Calculations on Ba3Si2 [P43212] with PBE+D3(BJ) (remark: without LO-TO splitting) yield a maximum zone-center phonon frequency (no LO-TO splitting) of 343 cm⁻¹.
With SevenNet-0 (machine-learned potential), we obtain for magnesium metasilicate [C2/m] (+0.75% strain applied along the [010] axis) (remark: without LO-TO splitting) a maximum zone-center phonon frequency (no LO-TO splitting) of 1005 cm⁻¹. As measured, unstrained MgSiO3 (R-3) has a highest zone-centre phonon of 802 cm⁻¹ (powder, 293 K, Raman spectroscopy).
With r2SCAN, we obtain for AuTe2I [Pmma] (remark: doubtful: it includes the strain energy of another functional's geometry) an enthalpy of formation of -0.18 eV per atom.
Calculations on indium fluoride [R-3c] with HSE06 yield a calculated direct band gap of 6.410 eV. When InF3 (R-3c) is measured, the band gap is 8.2 eV.
Calculations on Al2TaNbN4O2 [P1] (+2% biaxial strain in the (001) plane) with PBE yield a maximum distance from Al to its first-shell neighbors of 1.924 Å and a relative change in the (001) interplanar spacing of -2.112 %.
With PET-OMAD-S+D3(BJ) (machine-learned potential), we obtain for selenium [P3121] an elastic stiffness coefficient c11 of 51.72 GPa, an elastic stiffness coefficient c12 of 29.01 GPa, an elastic stiffness coefficient c13 of 36.19 GPa, an elastic stiffness coefficient c33 of 90.91 GPa and an elastic stiffness coefficient c44 of 46.50 GPa. When Se (P3121) is measured, the C11 is 18.7 GPa (hexagonal, single crystal, 300 K), the C12 is 7.1 GPa (hexagonal, single crystal, 300 K), the C13 is 26.2 GPa (hexagonal, single crystal, 300 K), the C33 is 74.1 GPa (hexagonal, single crystal, 300 K) and the C44 is 18.3 GPa (at room temperature, on a single crystal).
With r2SCAN, we obtain for Ti2CaBaO6 [Fm-3m] ((111) in-plane biaxial strain of -0.75%) a strain energy per atom of 1.689 meV atom⁻¹ and an average of the two in-plane principal stresses (tension taken as positive) of -3.008 GPa.
Calculations on cubic niobium nitride (pressurized to 10 GPa) with PET-OMAD-S (machine-learned potential) yield an atomic volume of 10.2 A^3/atom. In the lab, NbN (Fm-3m) at ambient pressure shows a volume of 10.57 Å³/atom (diffraction).
With PBEsol, we obtain for InAuS3 [Cc] (at the lattice parameters of AuGaS3) an avg. NN distance r_NN of 2.389 Å and a mean bond length between the In site and its 5 nearest neighbours of 2.584 Å.
Calculations on potassium hexabromostannate [P4/mnc] with PBE+D3(BJ) yield a conduction-band effective mass of 0.45 mₑ.
With PBE0@PBE, we obtain for rubidium hexaiodoplatinate [Fm-3m] a calculated direct band gap of 1.838 eV. When Rb2PtI6 (Fm-3m) is measured, the band gap is 1.33 eV (powder).
Calculations on RuSb4 [P21/c] with PBE (remark: without LO-TO splitting) yield a maximum zone-center phonon frequency (no LO-TO splitting) of 191 cm⁻¹.
With Stillinger-Weber (force field), we obtain for Hg4S2TeSe [P-4m2] ((110) in-plane biaxial strain of +1.2%) a strain energy per atom of 1.589 meV atom⁻¹ and an average of the two in-plane principal stresses (tension taken as positive) of 0.756 GPa.
With PBE+D3(BJ), we obtain for ordered Sn0.25Ge0.625Si0.125 [Pm] (+4.5% strain applied along the [100] axis) a calculated energy gap of 0.00 eV.
With HSE06@PBE, we obtain for In2YLaO6 [P3m1] (pressurized to 9 GPa) a calculated direct band gap of 3.266 eV.
With PBEsol, we obtain for MgCs2H2F2 [I4/mmm] (+1.5% strain applied along the [001] axis) an atomic volume of 18.7 A^3/atom.